Task: estimate the r2SCAN meta-GGA result for BiMg2O4(111) surface (#227).
Answer: surface energy 1.17 J m⁻²

Q: What does r2SCAN meta-GGA give for BBaCuLaO5(201) surface (#100) (remark: may be polar)?
A: The surface energy is 1.05 J m⁻².

Q: What does r2SCAN meta-GGA give for the (1-10) surface of Sb5Se5S2 (P1)?
A: The surface energy is 0.12 J m⁻².

Q: What does r²SCAN+rVV10 give for NaNd2O6Os (#14)?
A: The average volume per atom is 12.9 A^3/atom.
As measured, it has a volume of 12.94 Å³/atom (294 K, diffraction).

Task: estimate the RPBE result for Fe4Ga2HMn2(001) surface (#123).
Answer: RPBE adsorption energy of O -0.65 eV, ΔE_ads(CO) at the RPBE level -1.28 eV and DFT-RPBE adsorption energy of atomic oxygen minus that of CO 0.63 eV

Task: estimate the r²SCAN+rVV10, against HSE06's band edges result for C on O's site in Cs2PbO2 (P-1).
Answer: donor ionization energy 1.41 eV, defect acceptor level above the valence band edge 2.16 eV and depth of the defect's deepest level from the nearer band edge 1.30 eV

Q: What does HSE06 hybrid DFT give for Ba2GaTe5Y (#36)?
A: The calculated min. direct gap is 1.08 eV and the calculated electronic band gap Eg with SOC included is 0.82 eV.
When it is measured, the band gap is 1.08 eV (powder, diffuse reflectance).

Task: estimate the r²SCAN+rVV10 result for indium(III) telluride (In2Te3) (#44).
Answer: theoretical density 5.65 g/cm^3, decomposition energy ΔEd (compound minus competing phases) 9 meV per atom and cohesion energy 2.97 eV atom⁻¹
Experimentally, In2Te3 (F-43m) has a cohesive energy of 2.72 eV per atom (heats of formation). Experimentally, In2Te3 (fcc, F-43m) has a density of 5.78 g/cm³.

Task: estimate the r2SCAN meta-GGA result for Ge5Te6 (#166).
Answer: average volume per atom 27.7 A^3/atom

Task: estimate the derived from HSE06, and from the study of doping limits (r²SCAN, against HSE06's band edges) result for palladium diphosphide (PdP2) (#15).
Answer: energy difference between the n-type and p-type doping limits 3.20 eV

Task: estimate the r2SCAN meta-GGA result for Ti3Se3S (P63/m).
Answer: theoretical density 4.73 g/cm^3, decomposition energy ΔEd (compound minus competing phases) -27 meV per atom, cohesion energy 4.97 eV atom⁻¹ and electronic DOS g(EF) 0.28 per eV per atom

Task: estimate the r2SCAN meta-GGA result for SrRuSi (P4/nmm).
Answer: B0 33 GPa

Task: estimate the DD-r²SCANH with spin-orbit coupling result for Ag2CdGeS4 (#33).
Answer: offset of the lowest direct gap above the band gap computed with DD-r²SCANH 0.00 eV

Q: What does r²SCAN+rVV10 give for CsAsBr4 (P21/c)?
A: The average volume per atom is 35.5 A^3/atom.

Q: What does r²SCAN+rVV10 give for Ba2Ir3O8 (#12)?
A: The B0 is 125 GPa.

Task: estimate the r2SCAN meta-GGA result for Ba8LuO32Sr23 (#123).
Answer: G 51 GPa and modulus of elasticity 129 GPa

Q: What does r2SCAN meta-GGA give for BaPt2Sn2 (C2/m)?
A: The net spin moment is 0.00 μB per atom.

Q: What does r2SCAN meta-GGA give for the (100) surface of SnB4O7 (Pmn21)?
A: The surface energy is 0.67 J m⁻².

Q: What does r²SCAN+rVV10 give for Li2Sn2Se3 (C2/m)?
A: The average volume per atom is 23.8 A^3/atom.

Q: What does GGA-PBEsol give for N16Pa15Pb (#229)?
A: The G is 85 GPa and the modulus of elasticity is 227 GPa.

Task: estimate the r²SCAN+rVV10 result for CoPtO2 (R-3m).
Answer: theoretical density 11.72 g/cm^3, decomposition energy ΔEd (compound minus competing phases) -124 meV per atom, cohesion energy 5.32 eV atom⁻¹ and electronic DOS g(EF) 0.10 per eV per atom

Q: What does r2SCAN meta-GGA give for CaZr7Ta8C16 (P-1)?
A: The ΔHf is -0.82 eV atom⁻¹.

Q: What does r2SCAN meta-GGA give for AlGa3Y3 (#63)?
A: The average volume per atom is 22.4 A^3/atom.

Q: What does r2SCAN meta-GGA give for NaTlBaO3 (C2/c)?
A: The G is 34 GPa and the modulus of elasticity is 90 GPa.

Task: estimate the HSEsol result for CaGa16Mg7Se16Te16 (#5).
Answer: net spin moment 0.00 μB per atom

Task: estimate the r2SCAN meta-GGA result for MgSbO3 (R3).
Answer: net spin moment 0.00 μB per atom

Task: estimate the r2SCAN meta-GGA result for AsAuSr(10-12) surface (#194).
Answer: E_vac − EF 3.31 eV

Task: estimate the r2SCAN meta-GGA result for In17GaAl6O36 (P1).
Answer: theoretical density 6.52 g/cm^3, decomposition energy ΔEd (compound minus competing phases) 33 meV per atom and cohesion energy 4.97 eV atom⁻¹

Q: What does r2SCAN meta-GGA give for MnAgSn (F-43m)?
A: The theoretical density is 7.25 g/cm^3, the decomposition energy ΔEd (compound minus competing phases) is 83 meV per atom, the cohesion energy is 3.06 eV atom⁻¹ and the electronic DOS g(EF) is 0.27 per eV per atom.

Task: estimate the r2SCAN meta-GGA result for B2FeMn (#38).
Answer: equilibrium crystal shape (ECS) elongation 1.076, equilibrium crystal shape (ECS) flatness 1.02, surface area fraction of the dominant form on the equilibrium crystal shape 62 %, Wulff-shape surface energy Σγ_hkl A_hkl/ΣA_hkl 2.45 J m⁻², formation energy ΔEf for a 5 nm crystallite -0.220 eV atom⁻¹ and Wulff shape sphericity Ψ 0.91

Q: What does r²SCAN+U+rVV10 give for the (10-2) surface of Na2Ni3O5 (C2/m)?
A: The surface energy is 0.86 J m⁻².

Task: estimate the r2SCAN meta-GGA result for InPd5Se2(001) surface (#139).
Answer: E_vac − EF 5.12 eV